According to GGA-PBEsol, AgCu2Sn (Amm2, orthorhombic) (-0.75% biaxial strain in the (100) plane) has a cell length a of 4.406 Å, a cell length b of 5.617 Å, a c-axis length of 9.876 Å, a calculated density of 9.610 g/cm^3, a mean nearest-neighbour distance of 2.686 Å and a shortest Cu–neighbor distance in the first coordination shell of 2.610 Å.
At the SevenNet-l3i5 (machine-learned potential) level, ordered LiTa0.5Nb0.5Se3 (R-3, rhombohedral) shows a softest optical mode frequency at q = 0 (negative if unstable) of -60.73 1/cm.
According to GGA-PBEsol, WHfSi2O8 (Imm2, orthorhombic) (+1% biaxial strain in the (001) plane) has a strain-induced change in total energy of 2.434 meV atom⁻¹ and a ⟨σ_∥⟩ (tension positive) of 4.314 GPa.
According to GGA-PBE, Mg3SSe2 (P-6m2, hexagonal) has an enthalpy of formation of -1.2 eV atom⁻¹.
At the AM05 level, In2GaBAs4 (I-4, tetragonal) (+2% biaxial strain in the (100) plane) shows a hole conductivity effective mass (directional harmonic mean) of 0.064 m_e.
According to GGA-PBE, c-hafnium oxide has a mean atomic volume of 11 Å3/atom. Experiment gives it a volume of 11.15 Å³/atom (diffraction).
At the PET-MAD-S 1.6 (machine-learned potential) level, SiGe (Pmma) shows a mean atomic volume of 21 Å3/atom.
At the GGA-PBEsol level, palladium diarsenide (C2/c, monoclinic) shows an average electron effective mass of 0.21 m_e.
According to GGA-PBE, CdZn3S2Te2 (P-4m2) (+0.8% biaxial strain in the (001) plane) has a strain-induced change in total energy of 0.432 meV atom⁻¹ and a ⟨σ_∥⟩ (tension positive) of 0.470 GPa.
According to GGA-PBE, dicopper tin trisulfide (Cc, monoclinic) (-3% biaxial strain in the (001) plane) has a cell length a of 6.508 Å, a cell length b of 11.27 Å, a c-axis length of 6.855 Å, a calculated density of 4.768 g/cm^3, a mean nearest-neighbour distance of 2.309 Å and a shortest Sn–neighbor distance in the first coordination shell of 2.416 Å. Measurements on Cu2SnS3 (Cc) find a = 6.653, b = 11.537, c = 6.665 Å (single crystal, single-crystal X-ray diffraction, on the paper's own axes). Measurements on unstrained Cu2SnS3 (monoclinic, Cc) find a density of 4.708 g/cm³ (single crystal, X-ray density).
At the GGA-PBE level, a 2D slab of Sb2SSeTe shows a cell length a of 4.098 Å, a mean nearest-neighbour distance of 2.878 Å, a height difference Δz between the highest and lowest atoms of 6.886 Å, a shortest Te–neighbor distance in the first coordination shell of 2.981 Å and a longest Te bond length in the first coordination shell of 2.981 Å.
According to GGA-PBEsol, ordered In0.5Ga0.5P0.5As0.5 (I212121, orthorhombic) (-1% uniaxial strain along [010]) has a mean atomic volume of 24 Å3/atom.